{"compound": "Hf₂Zr₂SnO₁₀", "space_group": "R3̄m", "method": "PBEsol0", "calculated energy band gap [eV]": 5.00}
{"compound": "Ag3NO4", "space_group": "P-43n", "method": "HSEsol", "calculated energy band gap [eV]": 1.34}
{"compound": "Rh₂VSn", "space_group": "Fm3̄m", "method": "WC", "calculated energy band gap [eV]": 0.00}
{"compound": "CsCaH₃", "space_group": "Pm3̄m", "system": "biaxially strained by -1% in the (111) plane", "method": "DFT-LDA", "calculated energy band gap [eV]": 2.62}
{"compound": "TiNbCo₄", "space_group": "F4̄3m", "system": "biaxially strained by +2.4% in the (111) plane", "method": "TPSS", "calculated energy band gap [eV]": 0.00}
{"compound": "AlGaN₂", "space_group": "P4/mmm", "system": "cell parameters taken from ScGaN₂", "method": "HSEsol", "calculated energy band gap [eV]": 1.20}
{"compound": "In₄Se₃S", "space_group": "P3m1", "method": "rVV10", "calculated energy band gap [eV]": 0.34}
{"compound": "ZrTiN₂", "space_group": "P2/m", "method": "optB86b-vdW", "calculated energy band gap [eV]": 0.00}
{"compound": "MgZn₂O₃", "space_group": "Cmc2₁", "system": "Cmc21 configuration, 33% heteroatomic pairs", "method": "GGA-PBE", "calculated energy band gap [eV]": 1.41, "experiment": "MgZn2O3 (alloy, P63mc): band gap = 3.99 eV (film, optical transmission)"}
{"compound": "SnGe₆Si", "space_group": "P3m1", "system": "+3% axial strain in the [0001] direction", "method": "HSE", "calculated energy band gap [eV]": 0.00}
{"compound": "LiAg2H6", "space_group": "P321", "system": "+3% biaxial strain in the (10-10) plane, other dimensions held", "method": "DFT-LDA", "calculated energy band gap [eV]": 0.00}
{"compound": "CuAu-ordered InGaP2", "space_group": "P-4m2", "system": "+2% biaxial strain in the (001) plane", "method": "GW (G₀W₀@PBE)", "calculated energy band gap [eV]": 1.19, "experiment": "unstrained InGaP2 (alloy, F-43m): band gap = 1.9 eV (295 K)"}
{"compound": "Al₂AsSb", "space_group": "P3m1", "method": "r2SCANh", "calculated energy band gap [eV]": 1.47}
{"compound": "CsRbLiInCl6", "space_group": "F-43m", "method": "HSE06@PBE", "calculated energy band gap [eV]": 4.35}
{"compound": "antiperovskite Ca₃BiN", "method": "HSEsol", "calculated energy band gap [eV]": 0.98}
{"compound": "TiMo₂NbS₈", "space_group": "P3m1", "system": "-1% axial strain in the [11̄00] direction", "method": "GFN1-xTB (tight binding)", "calculated energy band gap [eV]": 0.00}
{"compound": "Rb2N2O3S3", "space_group": "Pm", "method": "HSE06@PBE", "calculated energy band gap [eV]": 2.26}
{"compound": "ZnGaAlO₄", "space_group": "Imma", "system": "biaxially strained by +4.5% in the (100) plane", "method": "PBE0@PBE", "calculated energy band gap [eV]": 4.95}
{"compound": "KCl", "space_group": "F-43m", "method": "HSE06@PBE", "calculated energy band gap [eV]": 6.00, "experiment": "KCl (phase not stated): band gap = 8.5 eV (77 K)"}
{"compound": "MgZnTe2", "space_group": "R3m", "method": "PBE0@PBE", "calculated energy band gap [eV]": 2.87}
{"compound": "rock-salt SrTe", "system": "+2.4% axial strain in the [001] direction", "method": "GW (G₀W₀@PBE)", "calculated energy band gap [eV]": 2.98, "experiment": "unstrained SrTe (Fm-3m): smallest direct gap = 3.6 eV (optical spectroscopy)"}
{"compound": "Al₄PSb₃", "space_group": "Cmmm", "method": "rSCAN", "calculated energy band gap [eV]": 0.00}
{"compound": "CaMgO₂", "space_group": "Fd3̄m", "method": "revPBE+D3(BJ)", "calculated energy band gap [eV]": 4.22}
{"compound": "HfZrSi₂O₈", "space_group": "I4̄m2", "system": "-1.2% axial strain in the [100] direction", "method": "HSE06@PBE", "calculated energy band gap [eV]": 6.87}
{"compound": "Ti₃CrCN₃", "space_group": "Cm", "method": "r²SCAN", "calculated energy band gap [eV]": 0.00}
{"compound": "In₂GaAl₂As₅", "space_group": "R3m", "system": "-3% (112̄0) biaxial strain, out-of-plane dimension fixed", "method": "PBE+D3(BJ)", "calculated energy band gap [eV]": 0.35}
{"compound": "Ni₄Bi₃Sb", "space_group": "P3̄m1", "system": "P3̄m1 configuration, 25% heteroatomic pairs", "method": "WC", "calculated energy band gap [eV]": 0.00}
{"compound": "Ba₂BiTaO₆", "space_group": "Amm2", "system": "cell parameters taken from Pb₂BiTaO₆", "method": "HSE06@PBE", "calculated energy band gap [eV]": 1.93, "experiment": "Ba2BiTaO6 (R-3): band gap = 3.2 eV (film, 40 nm, optical absorption)"}
{"compound": "HfSiO4", "space_group": "F-43m", "system": "-3.6% uniaxial strain along [111]", "method": "HSE06@PBE", "calculated energy band gap [eV]": 6.35, "experiment": "unstrained HfSiO4 (amorphous): band gap = 6.0 eV"}
{"compound": "LiBiHf₂O₆", "space_group": "R3", "method": "GGA-PBEsol", "calculated energy band gap [eV]": 3.05}
{"compound": "LiBr", "space_group": "P6₃/mmc", "system": "-3% (101̄0) biaxial strain, out-of-plane dimension fixed", "method": "PBE0", "calculated energy band gap [eV]": 7.00, "experiment": "unstrained LiBr (Fm-3m): band gap = 7.6 eV"}
{"compound": "Sn₂SSe", "system": "2D form, uniaxially strained in-plane by +1.6%, normal to a shortest lattice vector", "method": "HSE06@PBE", "calculated energy band gap [eV]": 1.45}